DFT results

Formula  Space group  System  Theory  Volume [Å³/atom]  experiment
LaCo2As3  Cmcm  -  r²SCAN+rVV10  18  -
Co-Cu-Be compound Co5Cu3Be6  P4/mmm, no. 123  -  DFT (PBEsol)  9  -
Al2MgSiO6  P2/c, no. 13  -  r2SCAN meta-GGA  10  -
NaIn3Al4Se8 (sodium indium aluminum selenide)  P1, no. 1  -  r²SCAN+rVV10  25  -
Ca2OSe  P-1, no. 2  -  r2SCAN meta-GGA  20  -
PbTi11N11 (lead titanium nitride)  P4/nmm, no. 129  ISPIN = 1  r2SCAN meta-GGA  11  -
Ti3O (titanium oxide)  P6_3/mmc, no. 194  -  r2SCAN meta-GGA  13  Ti3O (P-31c): volume = 13.72 Å³/atom (diffraction)
MgFe4O5 (magnesium iron oxide)  P-1, no. 2  -  r²SCAN+U  10  -
PbScO4B  Pnma, no. 62  -  r²SCAN+U+rVV10  13  -
PdRu2O4 (palladium ruthenium oxide)  Ima2, no. 46  -  r2SCAN meta-GGA  11  -
Th2MnCN2  Immm, no. 71  -  r2SCAN meta-GGA  15  -
Cs7Li5As28 (cesium lithium arsenide)  Fd-3m, no. 227  -  HSE06 hybrid DFT  42  -
LiHgPb2  P4/mmm  -  r2SCAN meta-GGA  25  -
ScHfC2N5  P-1, no. 2  -  r²SCAN+rVV10  13  -
Sr2Nb2O5 (strontium niobium oxide)  I4/mmm, no. 139  -  r2SCAN meta-GGA  14  -
Hg2PoS  I-42d  -  r²SCAN+rVV10  31  -
CaMg4Te5 (calcium magnesium telluride)  I4/mmm, no. 139  -  r²SCAN+rVV10  27  -
Y2ZnNiSe5 (yttrium zinc nickel selenide)  Pm, no. 6  -  r²SCAN+rVV10  24  -
InTiO  P4/nmm  -  r2SCAN meta-GGA  16  -
Ga5Hf11O22  Pc  no spin  r2SCAN meta-GGA  13  -
In2GeSe5  Cmc21  -  r²SCAN+rVV10  28  -
Y7B3 (yttrium boride)  Cmcm, no. 63  -  r2SCAN meta-GGA  24  -
Sc2V3O6 (scandium vanadium oxide)  Pnma, no. 62  -  r²SCAN+U  11  -
Ti4In3B2  P-6m2  -  r2SCAN meta-GGA  16  -